We ran PBEsol on CrVO4-type indium orthophosphate and found that its energy of formation is -2.08 eV per atom.
When CsAlSiO₄ (P31c) is calculated with r2SCAN, the net moment is 0.00 μB per atom.
We ran r2SCAN on Cd4SF6 (Fd-3m) and found that its density is 5.63 g/cm³, its energy above competing phases is 63 meV/atom and its cohesive energy is 3.26 eV/atom.
We ran r2SCAN on the (0001) facet of ScBe₃AlC₃ (R3m) (remark: may be polar) and found that its surface energy is 1.67 J/m².
When sodium wolframate (Fd-3m) is calculated with r2SCAN, the electronic permittivity by r2SCAN is 2.73.
When the annealed (1200 °C/0.0016 s) Si stack of 32 nm at 3.2×10²⁰ P/cm³ over 5×10¹⁸ Ga/cm³ is calculated with r2SCAN solubility by mass action in a pair-diffusion simulation, the active dopant at the surface is 25.7 10¹⁹ cm⁻³.
We ran r2SCAN on HfO2: monoclinic HfO2 with 3 C, 1 F and 1 H added, and 3 O removed, in charge state +2, structure b155f9 and found that its energy from the start is -0.42 eV.
When titanium(IV) telluride (P6₃mc) is calculated with r2SCAN+D4, the volume is 28.3 Å³ per atom. Measurements on TiTe2 (P-3m1) find a volume of 26.76 Å³/atom (diffraction).
When ScOF (Fdd2) is calculated with GW (G₀W₀@r2SCAN), the calculated band gap is 7.62 eV.
We ran r2SCAN+D4 on the (0 0 1) facet of YBi₂O₄Cl (P4/mmm) (alternative slab cut) (remark: may be polar) and found that its surface energy is 1.17 J/m².
When rhombohedral CsGeCl3 (R3m) (gap: HSE06, wavelength: 589, thickness: 500) is calculated with r2SCAN+rVV10 with independent particles and HSE06's gap, the electronic permittivity by independent particles is 4.04.
We ran r2SCAN on MAX-phase Hf₂SnN and found that its density is 12.24 g/cm³, its energy above competing phases is 65 meV/atom, its cohesive energy is 6.28 eV/atom and its states at Fermi level is 0.37 per eV per atom.
We ran r2SCAN on Pd₇InPo₂ (I4/mmm) and found that its density is 11.64 g/cm³, its energy above competing phases is 3 meV/atom, its cohesive energy is 3.87 eV/atom and its states at Fermi level is 0.46 per eV per atom.
When H in Pd (1000 ppm vacancies, 100°C) is calculated with PBE with harmonic transition-state theory and trapping, the log10 of the permeability in mol/(m s Pa^½) is -7.947.
We ran r2SCAN on Si: silicon with 1 B and 1 Si added, structure a98b33 and found that its energy from the start is -0.45 eV.
We ran rev-vdW-DF2 on the (0 1 1) facet of PbCuOBr (P2₁/m) (remark: perhaps lowered by a distortion) and found that its surface energy is 0.24 J/m².
We ran r2SCAN+rVV10 on Cd₂Al₃ (P-3m1) and found that its energy of formation is 0.09 eV per atom.
When the (0 0 1) facet of BaPrNi₂ (Pmmn) (NSP calculation) is calculated with r2SCAN, the surface energy is 0.17 J/m².
When 4H-plumbous iodide is calculated with r2SCAN, the electronic permittivity by r2SCAN is 5.60. In the lab, PbI2 (2H, P-3m1) shows an electronic permittivity of 6.1 (in the basal plane).
We ran r2SCAN+rVV10 on NiRhP (P4/nmm) and found that its volume is 11.8 Å³ per atom.
When BaCu₄Al (Cmmm) is calculated with r2SCAN, the volume is 17.6 Å³ per atom.
We ran PBE on the (10-14) facet of CaNbN₂ (R-3m) and found that its work function is 2.30 eV.
When beryllium aluminium oxide (P-3m1) is calculated with r2SCAN, the net moment is 0.00 μB per atom.
When gallium antimonate (P-42₁m) is calculated with r2SCAN+rVV10, the density is 6.61 g/cm³ and the cohesive energy is 4.74 eV/atom. Measurements on GaSbO4 (tetragonal, P42/mnm) find a density of 6.57 g/cm³.
When Mg₂Ni₅CuB (P4/mmm) is calculated with r2SCAN, the volume is 11.3 Å³ per atom.
We ran r2SCAN+rVV10 on the (001) surface of Cs2PdPt2S4 (Fmmm) and found that its ionization potential is 3.28 eV.
We ran r2SCAN on Ca(HF)(AsF6)2 (P21/c) and found that its density is 3.15 g/cm³, its energy above competing phases is 1 meV/atom and its cohesive energy is 3.86 eV/atom.
When HgZr₂TiS₆ (P-3m1) is calculated with HSE06, the band gap by HSE06 is 0.00 eV.
When the (1 1 2) facet of Li₂PbZnO₄ (I-4) is calculated with r2SCAN+rVV10 (remark: may be polar), the surface energy is 1.46 J/m².
When vacancy-ordered double perovskite cesium hexabromohafnate (Fm-3m) is calculated with HSE06, the calculated band gap is 4.38 eV.
We ran HSE06 on PbSnF₈ (Pmma) and found that its calculated band gap is 4.12 eV.
When the He interstitial (Heᵢ) in Ti₃Nb₂Ge₃ (P6₃/mcm) is calculated with LDA, the binding energy of one added He atom is -1.46 eV, the volume that one added He atom takes up is 2.8 Å³ and the change of the cell's net moment with one He atom added is 0.00 μB.